Simulation summary

HSE06 hybrid DFT run on Pb4SnTe5 (I4/mmm) finished: calculated VBM–CBM gap = 0.84 eV; vs experimental value: Pb0.8Sn0.2Te (alloy, Fm-3m): band gap 0.21 eV (300 K, p-type, near-surface region, from extrapolation of capacitance curve, electrolyte capacitance-voltage)
HSE06 hybrid DFT run on AgAsTeO6 (P-31c) finished: calculated direct gap E_g^dir = 2.11 eV
r2SCAN meta-GGA run on CaFe2O4-type BaLa2O4 (001) surface finished: valence band maximum below the vacuum level = 4.54 eV
r2SCAN, against HSE06's band edges run on Al7BN8 (Cm), interstitial P finished: donor transition level below the conduction band minimum = 2.05 eV, acceptor ionization energy = 3.34 eV, distance of the deepest charge transition level from the closer band edge = 2.05 eV
an optimally tuned hybrid with spin-orbit coupling run on Cu2InGaTe4 (I-4) finished: calculated VBM–CBM gap = 1.06 eV; vs experimental value: Cu2InGaTe4 (alloy, I-42d): band gap 1.27 eV (film, optical absorption)
r2SCAN+rVV10 run on CoAuSn2 (P-3m1) finished: E_f = -0.06 eV atom⁻¹
r2SCAN+rVV10 run on Pb3GeTe4 (Pm-3m) finished: mass per unit volume = 7.70 g/cm3, decomposition energy ΔE_d (compound minus competing phases) = 64 meV/atom, cohesive energy (E_coh) = 3.24 eV atom⁻¹
r2SCAN meta-GGA run on Ca7Nb8VF48 (P-1) finished: E_f = -3.57 eV atom⁻¹
r2SCAN+rVV10 run on ZrTaC2 (I4_1/amd) finished: net magnetization = 0.00 μ_B/atom
RPA on RPBE's orbitals, for r2SCAN+rVV10's lowest face run on AgScSe2 (P-3m1) finished: surface energy in the random phase approximation = 0.49 J/m²
r2SCAN meta-GGA run on Rh13Cu3 (Amm2) finished: mass per unit volume = 11.83 g/cm3, decomposition energy ΔE_d (compound minus competing phases) = 50 meV/atom, cohesive energy (E_coh) = 5.10 eV atom⁻¹, DOS at E_F = 1.25 per eV per atom
r2SCAN+rVV10 run on LaAuBi2 (P4/nmm) finished: net magnetization = 0.00 μ_B/atom
r2SCAN meta-GGA run on MgPt5Si (001) surface (P4/mmm) finished: WF = 5.04 eV
r2SCAN meta-GGA run on Th2HgC (R3m) finished: net magnetization = 0.00 μ_B/atom
r2SCAN meta-GGA run on Er2Sn2O7 (Fd-3m) finished: volume = 12.5 Å3/atom
r2SCAN meta-GGA run on LaNdAl6 (P-6m2) (remark: 4f moments left out) finished: net magnetization = 0.00 μ_B/atom